crystal  symmetry  system  functional  remark  result  observed
Ba3SrC8  C2  +5.4% shear strain between [100] and [010]  PET-OMAD-S+D3(BJ) (machine-learned potential)  -  frequency of the lowest Γ-point optical mode (negative values denote imaginary frequencies) 41.23 cm⁻¹  -
δ-titanium nitride  -  ε_biax = +1% in the (111) plane  LDA  -  frequency of the lowest Γ-point optical mode (negative values denote imaginary frequencies) 536.3 cm⁻¹  -
In5GaS8  I-4, No. 82  pressurized to 6 GPa  PBEsol  -  frequency of the lowest Γ-point optical mode (negative values denote imaginary frequencies) -67.01 cm⁻¹  -
Ca2Cu2PAs  P-6m2, No. 187  uniaxial strain ∥ [1-100]: +1.6%, transverse dimensions constant  r2SCAN  -  frequency of the lowest Γ-point optical mode (negative values denote imaginary frequencies) 88.22 cm⁻¹  -
Ti6O  P-31m, No. 162  uniaxial strain ε = +2% along [11-20]  GFN1-xTB (tight binding)  -  frequency of the lowest Γ-point optical mode (negative values denote imaginary frequencies) 158.0 cm⁻¹  -
LuOsSi3  I4mm, No. 107  at the lattice parameters of LaOsSi3  PBEsol  -  frequency of the lowest Γ-point optical mode (negative values denote imaginary frequencies) 72.26 cm⁻¹  -
CsKAsH  P3m1  on the lattice of CsKPH  B1WC  -  frequency of the lowest Γ-point optical mode (negative values denote imaginary frequencies) 56.26 cm⁻¹  -
PbSnSSe  P2/m, No. 10  uniaxial strain ε = -1% along [100]  PBEsol  -  frequency of the lowest Γ-point optical mode (negative values denote imaginary frequencies) -45.07 cm⁻¹  -
Y6Zn3AlGa2  Immm  +3.6% uniaxial strain along [001]  PBEsol  -  frequency of the lowest Γ-point optical mode (negative values denote imaginary frequencies) 55.92 cm⁻¹  -
RuCuAl  P4/nmm  -  PBEsol  -  frequency of the lowest Γ-point optical mode (negative values denote imaginary frequencies) 126.0 cm⁻¹  -
1T-hafnium diselenide  P-3m1, No. 164  +4.5% shear deformation between [1-100] and [0001]  HSE06+D3  -  frequency of the lowest Γ-point optical mode (negative values denote imaginary frequencies) 104.6 cm⁻¹  -
CuAl2AsS2  I-4m2  on the lattice of CuGa2AsS2  r2SCAN  -  frequency of the lowest Γ-point optical mode (negative values denote imaginary frequencies) 80.41 cm⁻¹  -
Al4SnSiTe2  I-4, No. 82  at the lattice parameters of Al4SnSiSe2  r2SCAN  -  frequency of the lowest Γ-point optical mode (negative values denote imaginary frequencies) 48.49 cm⁻¹  -
BaSi2 (barium disilicide)  P6/mmm, No. 191  -  MACE-MPA-0 (machine-learned potential)  -  frequency of the lowest Γ-point optical mode (negative values denote imaginary frequencies) -97.20 cm⁻¹  -
Nb5Fe  P4/mmm  +0.8% biaxial strain in the (001) plane  r2SCAN  -  frequency of the lowest Γ-point optical mode (negative values denote imaginary frequencies) 63.82 cm⁻¹  -
Y5AlN6  Cmmm, No. 65  -  PET-OMat-S (machine-learned potential)  -  frequency of the lowest Γ-point optical mode (negative values denote imaginary frequencies) -298.4 cm⁻¹  -
KAgPo  P4/nmm, No. 129  -  PET-MAD-S 1.6 (machine-learned potential)  -  frequency of the lowest Γ-point optical mode (negative values denote imaginary frequencies) 25.55 cm⁻¹  -
MgTiIrIn  F-43m, No. 216  -  LDA  -  frequency of the lowest Γ-point optical mode (negative values denote imaginary frequencies) 146.9 cm⁻¹  -
Cs2SnCl2I2  I4/mmm, No. 139  ε_biax = +1.6% in the (100) plane  HSE06  -  frequency of the lowest Γ-point optical mode (negative values denote imaginary frequencies) -97.75 cm⁻¹  -
ScGe2 (scandium digermanide)  Cmcm, No. 63  uniaxial strain ε = +3.6% along [001]  HISS  -  frequency of the lowest Γ-point optical mode (negative values denote imaginary frequencies) 85.35 cm⁻¹  -
α-BaZrP2O8  -  -  r2SCAN  -  frequency of the lowest Γ-point optical mode (negative values denote imaginary frequencies) 42.65 cm⁻¹; mean clamped-ion dielectric constant 2.891; zero-frequency electronic refractive index (directional average) 1.700  -
Ni2In2Sb  P-3m1, No. 164  -  PBEsol  -  frequency of the lowest Γ-point optical mode (negative values denote imaginary frequencies) 86.09 cm⁻¹  -
Ag2HgSnS2Se2  Fmm2, No. 42  -  BEEF-vdW  -  frequency of the lowest Γ-point optical mode (negative values denote imaginary frequencies) 15.35 cm⁻¹  -
BaGaAlSe4  P4/nbm, No. 125  ε_biax = +0.75% in the (001) plane  rVV10  -  frequency of the lowest Γ-point optical mode (negative values denote imaginary frequencies) 30.42 cm⁻¹  -
InAl3N3Sb  Pm, No. 6  -  PET-OMAD-S (machine-learned potential)  -  frequency of the lowest Γ-point optical mode (negative values denote imaginary frequencies) 97.18 cm⁻¹  -
Au4AgSn3  Pmm2, No. 25  uniaxial strain ε = -1% along [001]  PET-OMat-S (machine-learned potential)  -  frequency of the lowest Γ-point optical mode (negative values denote imaginary frequencies) 27.20 cm⁻¹  -
Sb2AlP2As  P-3m1, No. 164  -  r2SCAN  -  frequency of the lowest Γ-point optical mode (negative values denote imaginary frequencies) -95.93 cm⁻¹  -
CoCrN2  P63mc, No. 186  -  r2SCAN  doubtful: the cells may be in different spin or electronic states, so their differences needn't come from the stated change  frequency of the lowest Γ-point optical mode (negative values denote imaginary frequencies) 86.85 cm⁻¹  -
Na2SeO4 (sodium selenate)  I-42m, No. 121  at the lattice parameters of Na2TeO4  PBEsol  -  frequency of the lowest Γ-point optical mode (negative values denote imaginary frequencies) 103.0 cm⁻¹; mean clamped-ion dielectric constant 2.077; zero-frequency electronic refractive index (directional average) 1.441; linear birefringence (e-ray index minus o-ray index) 0.009  unstrained Na2SeO4 (Fddd): refractive index = 1.52 (powder, at 589 nm, middle principal value, grain immersion)
Sc2RuPt  P4/mmm, No. 123  (100) biaxial strain, ε∥ = +3%, ε⊥ = 0  r2SCAN  -  frequency of the lowest Γ-point optical mode (negative values denote imaginary frequencies) 111.6 cm⁻¹  -
Hg4S3Te  R3m, No. 160  -  r2SCAN  -  frequency of the lowest Γ-point optical mode (negative values denote imaginary frequencies) 13.38 cm⁻¹  -
ZrRuFeSn  F-43m, No. 216  -  HSE06  -  frequency of the lowest Γ-point optical mode (negative values denote imaginary frequencies) 196.9 cm⁻¹  -